Q: What does PW91 give for Au2Cu (No. 164)?
A: The E_form is 0.02 eV per atom.

Task: estimate the DFT-PBE result for Al4La3O12Y (No. 229).
Answer: E_form -3.28 eV per atom

Q: What does SevenNet-0 (machine-learned potential) give for cubic PdS2?
A: The E_form is -0.20 eV per atom.
Experiment gives PdS2 (Pbca) a formation enthalpy of -81 kJ/mol, or -0.28 eV/atom (298 K, thermochemical tables).

Q: What does DFT-PBE give for Fe4Ni (Fmmm)?
A: The E_form is 0.00 eV per atom.

Q: What does BLYP give for CHf3N3Ti (No. 160) (remark: doubtful: it includes the strain energy of another functional's geometry)?
A: The E_form is -1.67 eV per atom.

Task: estimate the DFT (LDA) result for CGeSi4 (No. 20).
Answer: E_form 0.11 eV per atom

Task: estimate the DFT (LDA) result for HfRe3VZr (No. 186) (remark: doubtful: it includes the strain energy of another functional's geometry).
Answer: E_form -0.34 eV per atom

Q: What does SevenNet-0 (machine-learned potential) give for a two-dimensional crystal of S5Se3Sn2Ta2?
A: The E_form is -0.68 eV per atom.

Q: What does DFT-r2SCAN give for GeSi4Sn3 (No. 8)?
A: The E_form is 0.21 eV per atom.

Q: What does PET-MAD-S 1.6 (machine-learned potential) give for Mo3S2Te6W (No. 6) (remark: doubtful: it includes the strain energy of another functional's geometry)?
A: The E_form is -0.39 eV per atom.

Task: estimate the SevenNet-0 (machine-learned potential) result for Mg4Zn3O7 (R3m).
Answer: E_form -2.14 eV per atom

Task: estimate the optB86b-vdW result for Sc3GaB5Al3N12 (P31m) (remark: doubtful: it includes the strain energy of another functional's geometry).
Answer: E_form -0.99 eV per atom